Calculations on the fluorite CaF2 (111) surface (9.4 Å film) with r²SCAN yield a surface formation energy of 0.49 J m⁻². Experimentally, it has a surface energy of 0.45 J/m² (single crystal, (111) face, low temperature, cleavage).
Calculations on La2B4O8BrCl (P1, triclinic) with MACE-MPA-0 (machine-learned potential) yield an incompressibility of 62 GPa.
With GGA-PBE, we obtain for Cd substituting for Mn (12-fold site) in Mg2Mn2N (Cmmm) (1 in 12) a substitution energy of -1.19 eV.
With LDA, we obtain for a 2D form of WSTe (P63mc, hexagonal) (2 layers) a calculated Eg of 0.15 eV.
Calculations on a 2D form of MoWSe4 (Pmma, orthorhombic) (4 layers) with vdW-DF-cx yield an ionization potential (IP) of 5.02 eV.
With GGA-PBEsol, we obtain for HgSr (R-3m, rhombohedral) a c-axis resistivity–mean free path product of 14.70 10⁻¹⁶ Ω m².
Calculations on Cl substituting for O in a sheet of YOI (1 in 8) with GGA-PBEsol yield a substitution energy of 5.99 eV.
With LDA, we obtain for the orthorhombic CoMnSi (010) surface (Pnma, orthorhombic) (3.6 Å film) a net magnetization of 1.39 μ_B/atom.
Calculations on ZrHfTi2O8 (P2) with GGA-PBE yield a mean interatomic distance between titanium and its 6 nearest neighbouring atoms of 1.989 Å and a mean interatomic distance between hafnium and its 6 nearest neighbouring atoms of 2.076 Å.
Calculations on the rocksalt NaBr (110) surface (Fm-3m, cubic) (8.5 Å film) with GGA-PBE yield an electron affinity χ of 2.42 eV. Experimentally, NaBr (Fm-3m) has an electron affinity of 0.4 eV (experimental parameter quoted from the review by Poole et al.).
Calculations on Sn-site Pb (10-fold site) in Sn4AuPt (R-3m, rhombohedral) (1 in 16) with GGA-PBE yield a substitution energy of 0.27 eV.
Calculations on the c-Na3SbS4 (001) surface (14.2 Å film) with SevenNet-l3i5+D3(BJ) (machine-learned potential) yield a surface formation energy of 0.42 J m⁻².
Calculations on Hg3Se2Te (Imm2, orthorhombic) with Stillinger-Weber (force field) yield a cell volume per atom of 29.9 A^3/atom.
Calculations on the (11-20) surface of MgSnN2 (R3m) (6.8 Å film) with PBE+D3(BJ) yield an ionization potential (IP) of 5.05 eV.
Calculations on a 2D form of MoPBr (P63mc, hexagonal) (2 layers) with LDA (remark: doubtful) yield a work function of 3.58 eV.
Calculations on Sn2S3Te (Ima2, orthorhombic) with TPSS yield a calculated electronic gap between occupied and empty levels of 0.000 eV.
With r²SCAN, we obtain for Nb2Ti2C3N (I4/mmm, tetragonal) an average DOS within approximately ±0.4 eV of the Fermi level of 0.308 states/eV per atom.
With Stillinger-Weber (force field), we obtain for Cd4TeS3 (P-43m, cubic) a ΔE_mix vs. F-43m CdS and F-43m CdTe of 33.92 meV per atom.
With PBE+D3, we obtain for a 2D form of CdI2-type SnSe2 (1 layer) a calculated Eg of 0.75 eV. Experiment gives SnSe2 (P-3m1) a band gap of 1.0 eV (n-type).
Calculations on Ni2GeSi (P21/m) with GGA-PBE (remark: without LO-TO splitting) yield a highest phonon wavenumber at q = 0 (without LO–TO splitting) of 372 cm-1.
Calculations on Nb3Ta3S4O4 (Pm, monoclinic) with GGA-PBE yield a formation energy of -1.41 eV/atom.
Calculations on the (001) surface of theta-Al2O3 (C2/m) (5.5 Å film) with GGA-PBE yield an electron affinity χ of 3.55 eV. Experiment gives Al2O3 (phase not stated) an electron affinity of 1.35 eV.
Calculations on CSi3 (P3m1, trigonal) with GGA-PBE yield a cell length a of 3.415 Å, a lattice parameter c of 5.910 Å, a theoretical density of 2.678 g/cc, an average nearest-neighbor distance of 2.038 Å and a shortest interatomic distance d_min of 1.930 Å.
Calculations on the Al4InP3As2 (010) surface (Cm, monoclinic) (4.0 Å film) with HSE yield an ionization potential (IP) of 6.19 eV.